DFT results

Crystal; Symmetry; System; Functional; Remark; Result; experimental value
CaBe2CS; P3m1; +3.6% biaxial strain in the (0001) plane, other dimensions held; GGA-PBE; -; "wavenumber of the lowest-lying optical phonon at the Brillouin zone centre (negative if imaginary) 157.1 cm⁻¹; relative permittivity εr (electronic contribution, averaged over directions) 7.143"; -
auricupride (AuCu3); -; at 12 GPa; EAM (force field); -; V/N 12.4 Å^3/atom; AuCu3 (Pm-3m) at ambient pressure: volume 13.08 Å³/atom (diffraction)
sodium iron trifluoride; Cmcm; spins alternating (001) planes; r²SCAN; doubtful: it includes the strain energy of another functional's geometry; energy relative to the ferromagnetically initialized state -17.74 meV per Fe atom; -
NbW7; Cmmm; -; GGA-PBEsol; -; V/N 15.9 Å^3/atom; -
SrSc2TiO6; P4/mmm; -; GGA-PBE; -; calculated lowest direct bandgap 0.285 eV; -
GeZr2TiO8; I-4; on the lattice of HfZr2TiO8; GGA-PBEsol; -; conduction-band effective mass 2.38 m_e; -
KScTi2O6; Amm2; -; r²SCAN; -; V/N 11.8 Å^3/atom; -
tritin tetranitride; I-43d; -; GGA-PBE; -; K0 81 GPa; Sn3N4 (γ, spinel, Fd-3m): bulk modulus 149 GPa (equation of state)
selenious anhydride; Pmc2_1; -1% biaxial strain in the (001) plane; PBE+D3(BJ); doubtful; conduction-band effective mass 1.08 m_e; -
TaMoSeTe3; -; sheet, +2% uniaxial strain in its plane, at right angles to a shortest lattice vector, other dimensions held; MACE-MPA-0 (machine-learned potential); -; "ΔE vs. the undeformed cell 2.807 meV per atom; σ2D (uniaxial, tensile positive) 1.190 N/m"; -
Cu2HfVO4; P4/mmm; -; PET-OMat-S (machine-learned potential); -; "G_Hill 39.94 GPa; Hill Young's modulus EH 111.9 GPa; C11 302.0 GPa; C12 118.3 GPa; C13 132.5 GPa; C33 320.8 GPa"; -
GaAl2PAs2; P3m1; -3.6% biaxial strain in the (0001) plane, other dimensions held; RPBE; -; calculated band gap 1.03 eV; -